DFT results

| compound | space group | system | functional | remark | result | lab value |
|---|---|---|---|---|---|---|
| Au₉Zn₂Cu | Cmmm | - | DFT-r2SCAN | - | ΔEf -0.1 eV/atom | - |
| CoAgInBi | Pmn2₁ | - | DFT (LDA) | - | atomic volume 19 A^3/atom | - |
| Au3Cu | I4/mmm | - | vdW-DF | - | atomic volume 18 A^3/atom | Au3Cu (Pm-3m): volume 15.58 Å³/atom (diffraction) |
| In3Ga4AlAs8 | Pm | - | DFT-r2SCAN | - | cell parameter a 6.789 Å; unit-cell parameter b 4.112 Å; unit-cell edge length c 14.25 Å; calculated density 5.217 g/cc; average nearest-neighbour interatomic distance 2.487 Å; conventional unit cell angle β 90.02 ° | - |
| CdPbTe₂ | P4/mmm | - | DFT-PBEsol | - | near-Fermi-level density of states (DOS, window half-width ≈ 0.2 eV) 0.259 states/eV per atom; mean magnitude of the group velocity on the Fermi surface 5.052 10⁵ m/s; Hill shear modulus 22.90 GPa; Young's modulus (Voigt–Reuss–Hill average) 59.39 GPa; second-order elastic constant C11 79.86 GPa; second-order elastic constant C12 49.76 GPa | - |
| Ta₂MoSe₂Te₄ | P3m1 | - | PBEsol+DMFT | - | largest long-lived d-shell local moment in the paramagnetic state 0.081 μ_B; maximum short-time (τ = 0) d-shell moment 1.803 μ_B; effective mass enhancement 1.012 | - |
| Sc₄PdAu₂Ga | R3̄m | - | DFT-HSE06 | - | near-Fermi-level density of states (DOS, window half-width ≈ 0.2 eV) 0.500 states/eV per atom | - |
| Pb₄STe₃ | R3̄m | (0001) in-plane biaxial strain of -1.5% | GW (G₀W₀@r2SCAN) | - | calculated smallest valence-to-conduction band gap at the same k-point 0.754 eV | - |
| NbPtS3Se | P3m1 | - | r2SCAN+rVV10 | - | cell parameter a 3.494 Å; unit-cell edge length c 11.38 Å; calculated density 6.393 g/cc; average nearest-neighbour interatomic distance 2.454 Å | - |
| Y3GeN | Pm-3m | - | PET-OMat-S (machine-learned potential) | without LO-TO splitting | highest optical phonon frequency at Γ 445 1/cm | - |
| CuAl | Cmcm | - | DFT-r2SCAN | - | near-Fermi-level density of states (DOS, window half-width ≈ 0.2 eV) 0.241 states/eV per atom; mean magnitude of the group velocity on the Fermi surface 10.87 10⁵ m/s | - |
| HfMn₂P₂ | I4/mmm | - | SevenNet-l3i5 (machine-learned potential) | doubtful: it relaxed to a cell whose proportions differ from the given one's by over 8% | B0 222 GPa | - |
| FeCuSbAsO₆ | R3 | - | r2SCAN-L | doubtful: it includes the strain energy of another functional's geometry | ΔEf -1.1 eV/atom | - |
| AgTePSe | R3m | - | DFT-PBEsol | - | ΔEf 0.1 eV/atom | - |
| Mg2Hg2SSe3 | P3m1 | - | MS1 | - | electron effective mass m* 0.07 m_0 | - |
| Au₃CuS₂ | I4₁/amd | - | DFT (LDA) | doubtful: it includes the strain energy of another functional's geometry | ΔEf 0.1 eV/atom | - |
| C₄Br₂F₆Te | C2/c | - | rVV10 | - | Hill shear modulus 5.10 GPa; Young's modulus (Voigt–Reuss–Hill average) 13.19 GPa; Hill-averaged Poisson ratio 0.294 | - |
| RhAl₅ | P4/mmm | - | DFT-PBEsol | - | near-Fermi-level density of states (DOS, window half-width ≈ 0.2 eV) 0.357 states/eV per atom | - |
| In₃GaN₂As₂ | Pmm2 | - | DFT-HSE06 | doubtful: it includes the strain energy of another functional's geometry | ΔEf 0.0 eV/atom | - |
| PdPtNi₄B₂ | Amm2 | (001) in-plane biaxial strain of +1.6% | r2SCAN+rVV10 | - | calculated band gap 0.0 eV | - |
| SnZnO2 | P21/m | - | DFT (LDA) | - | electron effective mass m* 0.36 m_0 | - |
| YAg₂Ga₂ | I4/mmm | at 10 GPa | DFT-r2SCAN | - | near-Fermi-level density of states (DOS, window half-width ≈ 0.2 eV) 0.460 states/eV per atom | - |
| Co5Pt6 | Immm | - | DFT-r2SCAN | - | isotropic aggregate VP 4.381 km s⁻¹; transverse sound velocity vt of the polycrystalline aggregate 2.215 km s⁻¹; Debye temperature from elastic constants 306.3 K | - |
| Ti6IrPd | Pm-3 | - | SevenNet-l3i5 (machine-learned potential) | without LO-TO splitting | highest optical phonon frequency at Γ 290 1/cm | - |